[r2SCAN+rVV10] CrMnRb₂S₄ (No. 70) (remark: without LO-TO splitting): highest zone-center phonon frequency = 448 cm⁻¹
[r²SCAN] AgNi₂S₄V (No. 111) (remark: without LO-TO splitting): highest zone-center phonon frequency = 442 cm⁻¹
[r2SCAN+rVV10] MnS₂Se₄V₂ (No. 160) (remark: without LO-TO splitting): highest zone-center phonon frequency = 357 cm⁻¹
[r2SCAN+rVV10] Ag₂MgSe₄Si (No. 121) (remark: without LO-TO splitting): highest zone-center phonon frequency = 415 cm⁻¹
[r²SCAN] YScO2Se (P21/m) (remark: without LO-TO splitting): highest zone-center phonon frequency = 567 cm⁻¹
[r2SCAN+U] AgO₇P₂V (No. 14) (remark: without LO-TO splitting): highest zone-center phonon frequency = 1241 cm⁻¹
[r²SCAN] Ba4GaSbO8 (Cmmm) (remark: without LO-TO splitting): highest zone-center phonon frequency = 680 cm⁻¹
[r2SCAN+rVV10] borcarite Ca₄Mg[B₄O₆(OH)₆](CO₃)₂ (remark: has imaginary modes; without LO-TO splitting): highest zone-center phonon frequency = 3863 cm⁻¹
[r²SCAN] BNa₃O₃ (No. 14) (remark: without LO-TO splitting): highest zone-center phonon frequency = 1283 cm⁻¹
[r²SCAN] CsF₈Os (No. 129) (remark: without LO-TO splitting): highest zone-center phonon frequency = 660 cm⁻¹
[r²SCAN] Al₁₀V (No. 227) (remark: without LO-TO splitting): highest zone-center phonon frequency = 440 cm⁻¹
[r²SCAN] CdO (No. 186) (remark: without LO-TO splitting): highest zone-center phonon frequency = 464 cm⁻¹ [measured: CdO (rocksalt, Fm-3m): highest zone-centre phonon 262 cm⁻¹ (infrared measurements)]
[r2SCAN+rVV10] Ag₃BiTe₄ (No. 12) (remark: has imaginary modes; without LO-TO splitting): highest zone-center phonon frequency = 160 cm⁻¹
[r²SCAN] CrGaS₃ (No. 15) (remark: without LO-TO splitting): highest zone-center phonon frequency = 399 cm⁻¹
[r²SCAN] AlYZn (No. 194) (remark: has imaginary modes; without LO-TO splitting): highest zone-center phonon frequency = 304 cm⁻¹
[r²SCAN] triclinic B₂Mg₂O₅ (remark: without LO-TO splitting): highest zone-center phonon frequency = 1496 cm⁻¹
[r²SCAN] B₆Mg₄O₁₃ (No. 217) (remark: without LO-TO splitting): highest zone-center phonon frequency = 1098 cm⁻¹
[r2SCAN+rVV10] ordered Cs₁.₅Rb₀.₅KBi (No. 156) (remark: without LO-TO splitting): highest zone-center phonon frequency = 113 cm⁻¹
[r2SCAN+rVV10] RbSe₂Sm (No. 166) (remark: without LO-TO splitting): highest zone-center phonon frequency = 174 cm⁻¹
[r²SCAN] B₂Na₃O₆Sc (No. 14) (remark: without LO-TO splitting): highest zone-center phonon frequency = 1396 cm⁻¹
[r²SCAN] YScN2 (R-3m) (remark: without LO-TO splitting): highest zone-center phonon frequency = 605 cm⁻¹
[r2SCAN+rVV10] ordered Mg₀.₂₅Hg₀.₂₅Cd₀.₅Se (No. 121) (remark: without LO-TO splitting): highest zone-center phonon frequency = 289 cm⁻¹
[r²SCAN] Sr2ZnRhO6 (P21/c) (remark: without LO-TO splitting): highest zone-center phonon frequency = 696 cm⁻¹
[r²SCAN] CCaN₂ (No. 166) (remark: without LO-TO splitting): highest zone-center phonon frequency = 2070 cm⁻¹ [measured: highest zone-centre phonon 2031 cm⁻¹ (powder, IR absorption)]
[r2SCAN+rVV10] I₄KSb (No. 12) (remark: has imaginary modes; without LO-TO splitting): highest zone-center phonon frequency = 152 cm⁻¹
[r²SCAN] FeLaSi (No. 129) (remark: without LO-TO splitting): highest zone-center phonon frequency = 332 cm⁻¹
[r²SCAN] Ac₄F₂O₂S₃ (No. 164) (remark: without LO-TO splitting): highest zone-center phonon frequency = 460 cm⁻¹
[r²SCAN] cubic perovskite HfO₃Sr (remark: has imaginary modes; without LO-TO splitting): highest zone-center phonon frequency = 589 cm⁻¹
[r2SCAN+U] Ni₃O₁₂Pd₄Sr (No. 204) (remark: has imaginary modes; without LO-TO splitting): highest zone-center phonon frequency = 616 cm⁻¹
[r2SCAN+rVV10] C₆H₁₂MnN₈O₂ (No. 15) (remark: without LO-TO splitting): highest zone-center phonon frequency = 3354 cm⁻¹
[r²SCAN] LaMg2TaN4 (Pmn21) (remark: without LO-TO splitting): highest zone-center phonon frequency = 839 cm⁻¹
[r2SCAN+U] Na2VO(P2O7) (P4bm) (remark: has imaginary modes; without LO-TO splitting): highest zone-center phonon frequency = 1224 cm⁻¹